DFT results

hexagonal lanthanum trichloride, (0001) in-plane biaxial strain of -4.5% by PET-OMat-S (machine-learned potential) -> volume per atom 25.9 Å3/atom
LiZnP in F-43m, -0.5% uniaxial strain along [001] by r2SCAN+D3(BJ) -> volume per atom 15.0 Å3/atom [measured: unstrained LiZnP (F-43m): volume 16.08 Å³/atom (diffraction)]
famatinite-type InGa3P4 by GFN1-xTB (tight binding) -> volume per atom 23.1 Å3/atom
hcp Cd in P63/mmc by PBE+D4 -> electronic density of states near the Fermi level (within about 0.2 eV) 0.303 states/eV per atom
NbTiN2 in P-6m2 by r2SCAN -> formation energy from the elements -1.57 eV/atom
CrB-type nickel monoboride, (100) in-plane biaxial strain of -1.6% by PET-OMAD-S (machine-learned potential) -> volume per atom 7.8 Å3/atom [measured: unstrained NiB (Cmcm): volume 8.02 Å³/atom (diffraction)]
Ag in Fm-3m, +1.5% biaxial strain in the (001) plane, other dimensions held by PBEsol -> mean nearest-neighbour distance 2.888 Å, shortest Ag–neighbor distance in the first coordination shell 2.888 Å, longest Ag bond length in the first coordination shell 2.910 Å
Be8SeS7 in F-43m by PET-MAD-S 1.6+D3(BJ) (machine-learned potential) -> ΔH_mix relative to BeSe (F-43m) and BeS (F-43m) 7.898 meV per atom
O3-NaScO2 in R-3m by GW (G0W0@PBE) -> theoretical E_gap 6.47 eV
GaBNP in P3m1 by PBEsol on HSE06 bands with spin–orbit coupling -> basal-plane μp at 300 K 270.7 cm2/V·s, c-axis hole mobility at 300 K 79.04 cm2/V·s, average μh in the strain plane at 300 K 270.7 cm2/V·s, μh,⊥ (⊥ to strained plane, T = 300 K) 79.04 cm2/V·s
diamond cubic elemental tin by GFN1-xTB (tight binding) -> volume per atom 34.4 Å3/atom [measured: volume 34.19 Å³/atom (diffraction)]
InAlN2 in P3m1 by PET-OMat-S (machine-learned potential) -> volume per atom 13.2 Å3/atom